Computed values

## ScOs2Ge2 in I4/mmm
DFT-PBEsol results
enthalpy of formation: -0.25 eV per atom

## ZrSnPt3Se10 in P3m1
DFT (r2SCAN) results
density of states N(E) averaged over approximately EF ± 0.4 eV: 0.135 states/eV per atom

## SnMnCrO6 in P312
hybrid DFT (HSE06) results
magnetic moment: 0.56 μB per atom

## C6H6In2Cl2Se4 in P-1, at 1 GPa
CAM-B3LYP+SOC results
calculated bandgap energy: 6.80 eV

## TaPtNi2 in P4/mmm
AM05 results
enthalpy of formation: -0.39 eV per atom

## C4H5N3O2 in P1, at 4.5 GPa
HSE06+D3(BJ) results
remark: without LO-TO splitting
highest phonon wavenumber at q = 0 (without LO–TO splitting): 3297 cm⁻¹

## Co4AgRu5 in P4/mmm, -2% uniaxial strain along [100]
hybrid DFT (HSE06) results
density of states N(E) averaged over approximately EF ± 0.2 eV: 0.435 states/eV per atom
spin polarization near the Fermi level: -6.55 %

## CoNi3Si8 in Cmmm, +2.25% biaxial strain in the (010) plane
vdW-DF results
atomic volume: 14.2 Å3/atom

## CrB-type NbB in Cmcm, +2.25% biaxial strain in the (001) plane
DFT-PBEsol results
atomic volume: 11.6 Å3/atom
experiment: unstrained NbB (Cmcm): volume 11.39 Å³/atom (diffraction)

## YLuAl2O6 in P4/mmm
rSCAN results
remark: doubtful: it includes the strain energy of another functional's geometry
enthalpy of formation: -3.55 eV per atom

## NbIr2Co in P4/mmm
PBEsol+SOC results
density of states N(E) averaged over approximately EF ± 0.2 eV: 0.532 states/eV per atom

## K2OsO2F4 in C2/m
hybrid DFT (HSE06) results
mass per unit volume: 4.462 g cm⁻³
lattice angle β of the conventional cell: 92.92 degrees

## CrIr3 in Pm-3m
DFT-PBEsol results
magnetic moment: 0.28 μB per atom

## Sc4BSb2 in I4/mmm, -3% biaxial strain in the (100) plane
DFT-PBEsol results
atomic volume: 20.2 Å3/atom

## CdHfPd2 in Fm-3m
DFT (r2SCAN) results
atomic volume: 17.3 Å3/atom

## ZrCoSi in Pnma, +2.4% biaxial strain in the (010) plane, other dimensions held
hybrid DFT (HSE06) results
density of states N(E) averaged over approximately EF ± 0.4 eV: 0.471 states/eV per atom
energy relative to the unstrained structure: 20.76 meV/atom
half-trace of the in-plane stress tensor (compression negative): 9.003 GPa

## CdPb4Se3Te2 in Cm
AM05 results
atomic volume: 29.5 Å3/atom

## nickel tantalate in P42/mnm
DFT-PBEsol results
maximum site-projected spin moment: 1.538 μB
experiment: ordered moment 1.93 μB (for Ni, at 2 K, by neutron diffraction, on a powder)

## In3Al2B3P8 in P222, -1% biaxial strain in the (010) plane
hybrid DFT (HSE06) results
calculated direct gap Eg,dir: 1.142 eV

## Mo3VSe3Te5 in P3m1, at 1.5 GPa
r2SCAN+rVV10 results
atomic volume: 23.0 Å3/atom

## SrScPt2Ga2 in P-3m1
SevenNet-l3i5 (machine-learned potential) results
lowest optical phonon frequency at Γ (imaginary shown as negative): 48.71 cm⁻¹

## ReNi4 in I4/m
SevenNet-0 (machine-learned potential) results
polycrystalline shear modulus in the Voigt-Reuss-Hill approximation: 58.26 GPa
polycrystalline Young's modulus (Hill): 162.0 GPa
elastic stiffness c11: 304.7 GPa
elastic stiffness c12: 209.0 GPa
elastic stiffness c13: 224.3 GPa
elastic stiffness c33: 291.1 GPa

## Sr4In6O12S in I-43m
DFT-PBEsol results
bulk modulus B: 66 GPa

## RuVMo2N2 in Amm2
MACE-MPA-0 (machine-learned potential) results
remark: without LO-TO splitting
highest phonon wavenumber at q = 0 (without LO–TO splitting): 535 cm⁻¹

## TaV2MoO6 in R3, -0.8% biaxial strain in the (0001) plane
DFT-PBEsol results
density of states N(E) averaged over approximately EF ± 0.2 eV: 0.350 states/eV per atom
spin polarization near the Fermi level: 58.52 %
maximum site-projected spin moment: 1.319 μB
energy relative to the unstrained structure: 1.162 meV/atom
half-trace of the in-plane stress tensor (compression negative): -2.348 GPa

## barium zinc oxide in P3121
DFT-PBEsol results
atomic volume: 16.5 Å3/atom
experiment: volume 17.00 Å³/atom (diffraction)

## YPtMn in Pmma
DFT (LDA) results
remark: not the ground state; doubtful: it includes the strain energy of another functional's geometry
enthalpy of formation: -0.38 eV per atom

## Cd3Zn2Se2Te3 in Imm2
DFT (r2SCAN) results
atomic volume: 29.8 Å3/atom

## Ba2SrSn2O7 in I4/mmm, at 10 GPa
hybrid DFT (HSE06) results
remark: doubtful
direction-averaged hole mass mh (harmonic mean): 2.081 mₑ

## LaY2B6 in R-3m
DFT (r2SCAN) results
cell parameter a: 5.793 Å
lattice constant c: 12.00 Å
mass per unit volume: 5.449 g cm⁻³
average distance from each atom to its closest neighbor: 2.137 Å
d_min(Y–first shell): 2.752 Å
distance from Y to its farthest first-shell neighbor: 2.777 Å

## Rh3Ag2Cu2 in I4mm
SevenNet-0 (machine-learned potential) results
enthalpy of formation: 0.13 eV per atom

## HfFe4Pt in F-43m, spins up-up-down-down
BEEF-vdW results
density of states N(E) averaged over approximately EF ± 0.2 eV: 1.518 states/eV per atom
maximum site-projected spin moment: 1.821 μB
energy relative to the FM-initialized state: 245.1 meV per Fe atom